When Pd2TeSeO6 (space group Cm) (-1% uniaxial strain along [010]) is calculated with hybrid DFT (HSE06), the calculated E_g^dir is 2.638 eV and the reciprocal of the direction-averaged inverse hole effective mass is 2.152 mₑ.

We ran DFT (PBEsol) on calcium thioaluminate (space group I422) (-1.6% uniaxial strain along [100]) and found that its c is 5.866 Å, its crystallographic density D_x is 2.507 g/cc, its mean NN distance is 2.363 Å, its minimum first-shell coordination distance d_min of Ca is 2.973 Å, its longest Ca bond length in the first coordination shell is 3.041 Å and its average transverse strain is 0.465 %.

We ran PET-OMat-S (machine-learned potential) on InCuSn8 (space group C222) and found that its volume per atom is 26.8 Å³ per atom.

When B1 rubidium fluoride (-2% uniaxial strain along [110]) is calculated with HSEsol, the calculated band gap is 7.61 eV. As measured, unstrained RbF (rock salt, Fm-3m) has a band gap of 10.3 eV (mostly low-temperature values).

We ran DFT (r2SCAN) on WMoO6 (space group Cmmm) and found that its average electron effective mass is 0.25 mₑ.

When Pd3Pt2Fe3 (space group R-3m) is calculated with EAM (force field) (remark: not the ground state), the G_Hill is 25.14 GPa, the E_Hill is 72.31 GPa, the elastic constant C11 is 264.3 GPa, the elastic constant C12 is 179.0 GPa, the elastic constant C13 is 143.4 GPa and the elastic constant C33 is 290.9 GPa.

When ScRh4In3 (space group Pmmm) is calculated with DFT (PBEsol), the volume per atom is 16.2 Å³ per atom.

When Ba2TlNbO6 (space group I4/m) is calculated with mTASK (remark: doubtful), the reciprocal of the direction-averaged inverse hole effective mass is 0.657 mₑ.

We ran PET-MAD-S 1.6 (machine-learned potential) on Al6Sb5As (space group Cm) and found that its volume per atom is 28.3 Å³ per atom.

We ran HSE06+BSE on Ca2Si3O8 (space group C2/m) (-1% biaxial strain in the (001) plane) and found that its reflectance R at λ = 589 nm is 8.609 % and its n at 589 nm is 1.831.

When SrLiSb (space group P6_3/mmc) is calculated with DFT (PBEsol), the volume per atom is 27.2 Å³ per atom. Experiment gives SrLiSb (Pnma) a volume of 27.29 Å³/atom (diffraction).

When silicon tetrachloride (space group I-43m) is calculated with DFT-LDA, the calculated band gap is 5.52 eV.

When CsBiSSe (space group R3m) is calculated with hybrid DFT (HSE06), the ΔH_f is -0.81 eV per atom.

We ran RS-DDH on Pb2TiO4 (space group I4/mmm) (at 9 GPa) and found that its calculated band gap is 2.14 eV.

We ran DFT (r2SCAN) on CsCoC4O4 (space group I-4) and found that its a-axis length is 8.325 Å, its c is 5.312 Å, its crystallographic density D_x is 2.741 g/cc, its mean NN distance is 1.423 Å, its minimum first-shell coordination distance d_min of Co is 1.739 Å and its longest Co bond length in the first coordination shell is 1.739 Å.

When Sn9Si7 (space group P3m1) (at 4 GPa) is calculated with DFT (PBEsol), the volume per atom is 25.9 Å³ per atom.